According to DFT (PBEsol), TlKO (#12) (uniaxial strain ε = +1.6% along [100]) has a hole effective mass (harmonic mean over directions) of 1.485 m0.
At the MACE-MPA-0 (machine-learned potential) level, PtZn7Ni (Fmm2) (on the lattice of PtZn7Ag) shows a shear modulus (VRH average) of 21.00 GPa, a Young's modulus (Voigt–Reuss–Hill average) of 57.02 GPa, a polycrystalline Poisson's ratio ν (Hill average) of 0.358, a polycrystalline longitudinal sound velocity of 3.280 km s⁻¹, an isotropic aggregate V_S of 1.545 km s⁻¹ and an elastic-constant Debye temperature T_D of 210.3 K.
According to GW (G₀W₀@r²SCAN), CdMgSeTe (#156) has a calculated energy gap of 2.21 eV.
According to TASK, zircon VScO4 (biaxially strained by -1.5% in the (110) plane) has a calculated lowest direct bandgap of 3.577 eV. In experiments on unstrained VScO4 (I41/amd), the optical gap is 3.49 eV (77 K, lowest band of the luminescence excitation spectrum).
According to r2SCAN meta-GGA, TiHf5C2N4 (#12) (biaxially strained by +1.5% in the (001) plane, cell otherwise fixed) has an average nearest-neighbour interatomic distance of 2.250 Å, a shortest center-to-vertex distance in the C coordination polyhedron of 2.228 Å and a longest C bond length in the first coordination shell of 2.276 Å.
According to r2SCAN meta-GGA, GaBPAs (#25) has a CBM effective mass of 0.27 m0.
At the HSE06 hybrid DFT level, Au3CuNi2Pt6Ir4 (#1) (lattice fixed to that of Co4Pt6Ni2CuAu3) shows a calculated energy gap of 0.00 eV.
At the r2SCAN meta-GGA level, NiAg2Mn2O6 (R-3) (remark: not the ground state) shows a largest local spin magnetic moment μ_spin of 2.897 Bohr magnetons.
According to HSE06 hybrid DFT, Bi3CuAg8 (#156) has a calculated energy gap of 0.00 eV.
According to rMS-RPBEl, A15 IrCr3 (at 5 GPa) has a density of states within about 0.2 eV of the Fermi energy of 1.390 states/eV per atom.
According to DFT (PBEsol), akimotoite (MgSiO3) (R-3) (-4.5% uniaxial strain along [1-100]) has a calculated lowest direct bandgap of 6.169 eV. Experimentally, unstrained MgSiO3 (enstatite, Pbca) has a band gap of 8.8 eV (300 K, normal-incidence specular reflectance).
At the sX-LDA level, Cr3Si-type Nb3Si (uniaxial strain ε = +1.6% along [001]) shows a calculated energy gap of 0.00 eV. When unstrained Nb3Si (A15, Pm-3n) is measured, the band gap is 0 eV (a metal, no gap).
According to B3LYP, In2CdCs4Cl12 (#166) (lattice fixed to that of Cs4CdBi2Cl12) has a calculated lowest direct bandgap of 3.340 eV.
According to DFT (PBEsol), Cu3As2O8 (P-1) (remark: not the ground state) has a mean atomic volume of 11.9 Å3/atom. As measured, Cu3As2O8 (P21/c) has a volume of 11.89 Å³/atom (diffraction).
At the r2SCAN meta-GGA level, Cd4SrBaO6 (#12) shows a CBM effective mass of 0.25 m0.
At the DD-RSH-CAM level, Ag2AsOF5 (Imm2) (-2% biaxial strain in the (001) plane) shows a calculated energy gap of 6.44 eV.
According to DFT (PBEsol), CoPtMo (#65) (remark: without LO-TO splitting) has a highest phonon wavenumber at q = 0 (without LO–TO splitting) of 276 cm-1.
According to r2SCAN meta-GGA, mu-Fe7Nb6 (#166) has a mean atomic volume of 14.5 Å3/atom.
At the PET-OMAD-S (machine-learned potential) level, GaTi2C MAX phase (#194) (uniaxial strain ε = -1.2% along [0001]) shows a mean atomic volume of 13.2 Å3/atom.
At the HSE06 hybrid DFT level, Rh6Ru2Cr (#12) (biaxially strained by +2.4% in the (001) plane, cell otherwise fixed) shows a calculated energy gap of 0.00 eV.
At the GW (G₀W₀@HSE06) level, MoBa2O5 (#107) shows a calculated lowest direct bandgap of 5.487 eV.
According to r2SCAN meta-GGA, In8Rh4Ir2SrBa (#10) has a lattice parameter a of 7.803 Å, a lattice parameter b of 4.502 Å, a c lattice constant of 10.40 Å, a D_calc of 9.099 g cm⁻³, an average nearest-neighbour interatomic distance of 2.830 Å and an angle β between the conventional lattice vectors a and c of 104.4 degrees.
At the DFT (PBEsol) level, HfMn2AsP (P4/nmm) shows a density of states within about 0.4 eV of the Fermi energy of 0.734 states/eV per atom, a spin polarisation near the Fermi level of -16.99 %, a largest local spin magnetic moment μ_spin of 1.480 Bohr magnetons and an energy relative to the ordered P4/mmm structure of -8.243 meV/atom.
According to DFT (PBEsol), BiSr2RbO5 (#71) has a CBM effective mass of 0.54 m0.